Calculated properties

Ga2MgGeN4 in I-42m, #121 | DD-r2SCANH+SOC | theoretical smallest direct gap 4.017 eV
C6Br4O6Ru2 in C2/m, #12, pressure: 0.5 GPa | HSE06+D3(BJ) | theoretical smallest direct gap 3.558 eV
GaO in Imm2, #44, uniaxial strain ε = +1% along [010] | HSE06 | theoretical smallest direct gap 2.815 eV
tetragonal NbLaO4, +3% uniaxial deformation along [001], cell otherwise fixed | r2SCAN+SOC | theoretical smallest direct gap 4.765 eV [expt.: NbLaO4 (C2/c): optical gap = 4.35 eV (from a fit that allows for excitons, at an unstated temperature, by diffuse reflectance, on a powder)]
HfBi2CaO6 in R3, #146 | HSE06 | theoretical smallest direct gap 4.489 eV
Al2In3As2P3 in Imm2, #44 | HSE06 | theoretical smallest direct gap 1.613 eV
B3 BeS, uniaxial strain ε = -1% along [110] | r2SCAN | theoretical smallest direct gap 6.133 eV
CsAlTe2 in Ama2 | RS-DDH | theoretical smallest direct gap 3.749 eV
TiSiC2 in P-4m2, #115, uniaxial strain ε = -1.5% along [110] | HSEsol | theoretical smallest direct gap 1.517 eV
CaTiF6 in C2/m | PBEsol | theoretical smallest direct gap 4.888 eV
Sb2Se2Te in R3m, #160, uniaxial strain ε = -1% along [0001] | r2SCANh | theoretical smallest direct gap 0.687 eV
BaRaCaWO6 in F-43m | PBEsol+D3(BJ) | theoretical smallest direct gap 2.897 eV
TlRbGe2Cl6 in R3, #146 | HSE06 | theoretical smallest direct gap 4.338 eV | hole effective mass m_h* harmonically averaged over directions 0.871 m0 | polycrystalline shear modulus in the Voigt-Reuss-Hill approximation 1.72 GPa | VRH Young's modulus 4.25 GPa | c11 7.07 GPa | c12 3.29 GPa
TiSi4C5 in I-4, +3.6% biaxial strain in the (001) plane, other dimensions held | r2SCANh | theoretical smallest direct gap 2.916 eV
Cd2BeTe3 in P3m1, #156, biaxially strained by -1.2% in the (0001) plane | DD-r2SCANH+SOC | theoretical smallest direct gap 1.884 eV
CaAl2C2 in P-3m1, -2.4% biaxial strain in the (0001) plane | LDA | theoretical smallest direct gap 1.807 eV
ScYLi2SeS3 in Pm, #6 | evGW0@r2SCAN | theoretical smallest direct gap 3.436 eV
As4Se5 in P21/m, #11 | rev-vdW-DF2 | theoretical smallest direct gap 1.304 eV
ScSbO4 in P21/c | HSE06 | theoretical smallest direct gap 4.021 eV
RuSrCs2O6 in Fm-3m, #225 | HSEsol | theoretical smallest direct gap 1.484 eV
TaLuO4 in C2/c, #15, at the lattice parameters of LaTaO4 | HSE06 | theoretical smallest direct gap 5.720 eV
WBi6O12 in R-3, #148, [1-100]–[11-20] shear strain: +1.5% | B1WC | theoretical smallest direct gap 3.663 eV
Ge2S3Se in Pm, #6, biaxially strained by +1% in the (100) plane | B1WC | theoretical smallest direct gap 1.235 eV
Cd3BeS2Se2 in R3m, #160, ε_biax = +1% in the (10-10) plane, all other strains zero | GW (G0W0 from r2SCAN) | theoretical smallest direct gap 1.835 eV